{"compound": "hexagonal MoWS2Te2", "space_group": "P-6m2, no. 187", "system": "at 4 GPa", "method": "hybrid DFT (HSE06)", "remark": "doubtful: the step to a band edge, which was taken from another method's bands, may not hold here", "calculated lowest direct bandgap [eV]": 0.762}
{"compound": "rhombohedral ScGaO3", "space_group": "R3m, no. 160", "method": "GW (G0W0@PBEsol)", "calculated lowest direct bandgap [eV]": 3.456}
{"compound": "monoclinic SnPb5Se6", "space_group": "P2/m, no. 10", "system": "+1.6% biaxial strain in the (010) plane", "method": "hybrid DFT (HSE06)", "calculated lowest direct bandgap [eV]": 0.539}
{"compound": "monoclinic In2Ge2O7", "system": "+3% biaxial strain in the (001) plane", "method": "PBE+D3(BJ)", "calculated lowest direct bandgap [eV]": 1.799, "measured": "unstrained In2Ge2O7 (C2/m): band gap = 4.43 eV"}
{"compound": "monoclinic Cd4SSe2Te", "space_group": "Pm, no. 6", "method": "hybrid DFT (HSE06)", "calculated lowest direct bandgap [eV]": 1.391}
{"compound": "trigonal AlIn2P3", "space_group": "P3m1, no. 156", "system": "on the lattice of In2AlAs3", "method": "HSE06@PBE", "calculated lowest direct bandgap [eV]": 1.266}
{"compound": "corderoite (Hg3S2Cl2)", "space_group": "I213, no. 199", "system": "at 2 GPa", "method": "HSE06@PBE", "calculated lowest direct bandgap [eV]": 3.051, "measured": "Hg3S2Cl2 (I213) at ambient pressure: optical gap = 3.2 eV"}
{"compound": "monoclinic Al3Sc2BN6", "space_group": "Cm, no. 8", "method": "DFT (LDA)", "calculated lowest direct bandgap [eV]": 2.736}
{"compound": "tetragonal SnHfSr2O6", "space_group": "P4/m, no. 83", "system": "+1.6% uniaxial strain along [100]", "method": "DFT-PBE", "calculated lowest direct bandgap [eV]": 3.643}
{"compound": "orthorhombic AlGaPSb", "space_group": "Pmm2, no. 25", "method": "DFT-PBE", "calculated lowest direct bandgap [eV]": 0.351}
{"compound": "hexagonal GaInY2O6", "space_group": "P-6m2, no. 187", "system": "-2% uniaxial strain along [1-100]", "method": "HSE06@PBE", "calculated lowest direct bandgap [eV]": 4.194}
{"compound": "MoSe2", "system": "two-dimensional (2D) nanosheet, +0.75% biaxial strain in its plane", "method": "HSE06@PBE", "calculated lowest direct bandgap [eV]": 1.801}
{"compound": "monoclinic MoWO4", "space_group": "Cm, no. 8", "system": "at 3 GPa", "method": "DFT (LDA)", "calculated lowest direct bandgap [eV]": 1.290}
{"compound": "orthorhombic Nb2O5", "space_group": "Pbam, no. 55", "system": "on the lattice of V2O5", "method": "DFT-PBEsol", "calculated lowest direct bandgap [eV]": 2.596, "measured": "unstrained Nb2O5 (orthorhombic, Pbam): band gap = 3.5 eV"}
{"compound": "K4SbTaO6", "space_group": "P3", "system": "-1.5% uniaxial strain along [0001]", "method": "HSE06@PBE", "calculated lowest direct bandgap [eV]": 4.399}
{"compound": "orthorhombic GeTiO4", "space_group": "Cmmm, no. 65", "method": "PBEsol+U", "calculated lowest direct bandgap [eV]": 1.300}
{"compound": "rhombohedral Zr3Si3N8", "space_group": "R-3m, no. 166", "system": "on the lattice of Zr3Ge3N8", "method": "HSE06@PBE", "calculated lowest direct bandgap [eV]": 2.842}
{"compound": "trigonal Zn2HgCdS4", "space_group": "P3m1, no. 156", "system": "+2% biaxial strain in the (10-10) plane", "method": "GW (G0W0@PBE)", "calculated lowest direct bandgap [eV]": 1.269}
{"compound": "2H-SnS2", "space_group": "P-3m1, no. 164", "system": "+1.6% biaxial strain in the (0001) plane", "method": "B3LYP", "calculated lowest direct bandgap [eV]": 2.466, "measured": "unstrained SnS2 (P-3m1): smallest direct gap = 2.88 eV (optical measurement)"}
{"compound": "ScInAl4N6", "space_group": "Cm", "system": "+1.5% biaxial strain in the (010) plane", "method": "TPSS", "calculated lowest direct bandgap [eV]": 2.901}
{"compound": "trigonal Zn5PbS6", "space_group": "P3m1, no. 156", "method": "MS2", "calculated lowest direct bandgap [eV]": 1.218}
{"compound": "trigonal MgSiN2", "space_group": "P3m1, no. 156", "method": "B3LYP", "calculated lowest direct bandgap [eV]": 3.278, "measured": "MgSiN2 (Pna21): smallest direct gap = 6.35 eV (film, optical transmittance)"}
{"compound": "hexagonal SiC", "space_group": "P-6m2, no. 187", "method": "GFN1-xTB (tight binding)", "calculated lowest direct bandgap [eV]": 2.284, "measured": "SiC (3C, F-43m): smallest direct gap = 6.0 eV (298 K)"}
{"compound": "tetragonal TiZrHf2O8", "space_group": "P-42m, no. 111", "system": "-2% uniaxial strain along [110]", "method": "DFT-PBE", "calculated lowest direct bandgap [eV]": 3.384}